Simulation summary

Task: estimate the PET-OMat-S (machine-learned potential) result for cubic strontium titanium oxide (biaxial ε$_∥$ = +4.5%, (001) plane) (remark: without LO-TO splitting).
Answer: top optical phonon 503 cm⁻¹
In the lab, unstrained SrTiO3 (cubic perovskite, Pm-3m) shows a highest zone-centre phonon of 544 cm⁻¹ (single crystal, 300 K, infrared ellipsometry).

Q: What does MEAM (force field) give for monoclinic Mn$_3$Fe$_4$Ni in C2/m (remark: without LO-TO splitting)?
A: The top optical phonon is 287 cm⁻¹.

Q: What does DFT (PBE) give for tetragonal LiBiGe$_2$O$_6$ in P4/mmm (at 3 GPa) (remark: without LO-TO splitting)?
A: The top optical phonon is 846 cm⁻¹.

Q: What does DFT (PBE) give for MgLu2O4 in I4/mmm (at 4.5 GPa) (remark: doubtful; without LO-TO splitting)?
A: The top optical phonon is 892 cm⁻¹.

Task: estimate the PET-OMAD-S (machine-learned potential) result for trigonal Sn$_4$Ge$_9$C$_3$ in P3m1 (remark: without LO-TO splitting).
Answer: top optical phonon 620 cm⁻¹

Q: What does DFT (PBEsol) give for trigonal ordered Sn$_{0.2}$Si$_{0.8}$C in P3m1 (biaxial ε$_∥$ = +0.8%, (0001) plane) (remark: without LO-TO splitting)?
A: The top optical phonon is 907 cm⁻¹.

Q: What does MACE-MPA-0 (machine-learned potential) give for Ta5Nb5N12 in P321 (remark: without LO-TO splitting)?
A: The top optical phonon is 633 cm⁻¹.

Task: estimate the MACE-MPA-0 (machine-learned potential) result for monoclinic TiNbN$_2$ in C2/m (remark: without LO-TO splitting).
Answer: top optical phonon 545 cm⁻¹

Q: What does DFT (PBEsol) give for HfC in P63mc (remark: without LO-TO splitting)?
A: The top optical phonon is 665 cm⁻¹.

Task: estimate the DFT (PBEsol) result for tetragonal AgInO in P4/mmm (at 2.5 GPa) (remark: without LO-TO splitting).
Answer: top optical phonon 345 cm⁻¹

Q: What does PET-OMAD-S (machine-learned potential) give for rhombohedral GaBP$_2$ in R3m (biaxial ε$_∥$ = -2%, (0001) plane) (remark: without LO-TO splitting)?
A: The top optical phonon is 710 cm⁻¹.

Q: What does PET-MAD-S 1.6 (machine-learned potential) give for AgLi2F3 in I4/mmm (remark: without LO-TO splitting)?
A: The top optical phonon is 473 cm⁻¹.

Task: estimate the DFT (PBE) result for MgGeNSb in P3m1 (remark: without LO-TO splitting).
Answer: top optical phonon 610 cm⁻¹

Q: What does PET-OMAD-S (machine-learned potential) give for MgAu2SnSe4 in C2/m (remark: without LO-TO splitting)?
A: The top optical phonon is 250 cm⁻¹.

Q: What does SevenNet-0 (machine-learned potential) give for LuTaO4 in P21/c (remark: without LO-TO splitting)?
A: The top optical phonon is 828 cm⁻¹.

Task: estimate the DFT-LDA result for wurtzite copper(I) hydride (remark: without LO-TO splitting).
Answer: top optical phonon 1235 cm⁻¹

Q: What does DFT-LDA give for cubic MoC in Fm-3m (remark: without LO-TO splitting)?
A: The top optical phonon is 411 cm⁻¹.

Task: estimate the SevenNet-l3i5 (machine-learned potential) result for tetragonal LaBiScAlO$_6$ in I-4 (remark: without LO-TO splitting).
Answer: top optical phonon 704 cm⁻¹

Q: What does PET-OMat-S (machine-learned potential) give for orthorhombic PdNiSi$_2$ in Pmn2$_1$ (remark: without LO-TO splitting)?
A: The top optical phonon is 415 cm⁻¹.

Task: estimate the MACE-MPA-0 (machine-learned potential) result for TiCuAl2 in P4/mmm (remark: without LO-TO splitting).
Answer: top optical phonon 339 cm⁻¹

Q: What does PET-OMAD-S (machine-learned potential) give for rhombohedral Mg$_2$AsCl in R3m (at 2 GPa) (remark: without LO-TO splitting)?
A: The top optical phonon is 341 cm⁻¹.

Q: What does MACE-MPA-0 (machine-learned potential) give for tetragonal KLaCo$_2$O$_6$ in P4/mmm (remark: without LO-TO splitting)?
A: The top optical phonon is 390 cm⁻¹.

Task: estimate the PET-OMat-S (machine-learned potential) result for orthorhombic Ga$_2$BAsSb$_2$ in Imm2 (remark: without LO-TO splitting).
Answer: top optical phonon 521 cm⁻¹

Q: What does PET-OMAD-S+D3(BJ) (machine-learned potential) give for rhombohedral MoSTe in R3m (remark: without LO-TO splitting)?
A: The top optical phonon is 414 cm⁻¹.